[DFT (HSE06)] Na3InSnVO6 [C2], start: HSE06: band gap of the HSE06 run from which G0W0 starts = 1.15 eV
[r2SCANh] copper aluminum oxide (CuAl2O4) [I41/amd, tetragonal]: net moment = 0.00 μB per atom
[r2SCAN meta-GGA] Heusler Ru2MnSn: largest atomic moment = 3.63 μB, magnetisation = 0.00 T, size of the spin polarisation at Fermi level = 0.00 %, lead of parallel spins over the best other order = -108 meV per magnetic atom [experiment: ordered moment 3.4 μB (for Mn, 15 K, neutron powder diffraction)]
[HSE06 hybrid DFT] Cu10W8O29 [Fmm2]: calculated least direct gap = 1.01 eV, calculated band gap with spin-orbit coupling = 0.95 eV, density = 6.71 g/cm³, energy above competing phases = 19 meV/atom
[PBEsol+DMFT at 600 K with a fixed double counting] vanadium manganese germanide (V7Mn8Ge) [Pm-3m, cubic], double counting: fixed, bands: pbesol, kelvin: 600: magnetic ions' share of the states at the poorer edge of the gap by DMFT, taken as 0 if there is no gap or a wide band sets it = 0.00 %, mean lasting moment of the Mn atoms by DMFT = 0.34 μB
[G0W0@r2SCAN, before the exciton] silver indium gallium selenide (Ag2InGaSe4) [I-4, tetragonal]: calculated band gap by G0W0, before the exciton = 1.20 eV
[r2SCAN+U] BaCoInO4 [P21]: largest atomic moment = 2.82 μB, magnetisation = 0.00 T
[r2SCAN meta-GGA] ScCrCAs [P63mc], (0001) surface: surface energy = 1.91 J/m²